- tetragonal Rb₂MgBr₄ [I4/mmm, #139]: r2SCAN+rVV10 Pugh ratio (K/G) 2.37, vl 3.02 km s⁻¹, speed of sound (transverse waves) 1.57 km s⁻¹, average sound velocity 1.75 km s⁻¹, Debye temperature θD 162 K, theoretical minimum κL 0.33 W/m·K
- orthorhombic MgTi₂O₂(PO₄)₂ [Fdd2, #43]: HSE06 calculated smallest valence-to-conduction band separation at the same k-point 4.68 eV, bandgap calculated with spin–orbit coupling (SOC) 4.67 eV; vs measured: MgTi2O2(PO4)2 (P21/c): band gap = 3.37 eV (powder, diffuse reflectance)
- trigonal Rb₃GdSb₂O₆ [P3̄m1, #164]: r2SCAN EFG Vzz (Gd) -2.25 ×10²¹ V/m², Gd quadrupolar asymmetry parameter ηQ 0.00, Gd quadrupolar coupling magnitude 69.1 MHz, max. NQR freq. (Gd) 34.6 MHz, EFG Vzz (Sb) -30.3 ×10²¹ V/m², Sb quadrupolar asymmetry parameter ηQ 0.00
- tetragonal Zr₅Ni₂Ir [I4/mcm, #140]: r2SCAN density of states at the Fermi level 1.06 per eV per atom
- InGa5Sn4 [P4/mmm]: r2SCAN density of states at the Fermi level 0.46 per eV per atom
- tetragonal PtSn₅Se₄ [I4/mmm, #139]: r2SCAN+rVV10 plasma frequency 3.82 eV, root-mean-square Fermi velocity 7.59 ×10⁵ m/s, ρλ 28.3 ×10⁻¹⁶ Ω m², ωp,min 2.26 eV, max. plasma freq. 4.40 eV, best-axis ρλ 22.7 ×10⁻¹⁶ Ω m²
- MgAlB4 [Immm]: r2SCAN cell volume per atom 9 Å^3/atom
- cubic LiVIrGa [F4̄3m, #216]: r2SCAN enthalpy of formation -0.6 eV atom⁻¹
- monoclinic Tl(NH₃)₂F [C2/c, #15]: r2SCAN+rVV10 shifted to the HSE06 gap refractive index n for 589 nm light polarised at 40° to the c axis 1.75, index of refraction at 589 nm along a principal axis tilted 29° from a 1.82, refractive index for 589 nm light polarised parallel to the b-axis 1.85
- orthorhombic Pd₆Si [Cmcm, #63]: r2SCAN lightness in the CIE L*a*b* color space 81, redness (a*) 3, colour coordinate b* 3, C*ab 4
- tetragonal Zr₂Pt₂Al [P4/mbm, #127]: r2SCAN Fermi-level DOS including spin-orbit effects 0.55 per eV per atom, cohesive energy with SOC 6.05 eV atom⁻¹
- cubic Ra₂LuBiO₆ [Fm3̄m, #225]: r2SCAN CBM effective mass 0.31 m₀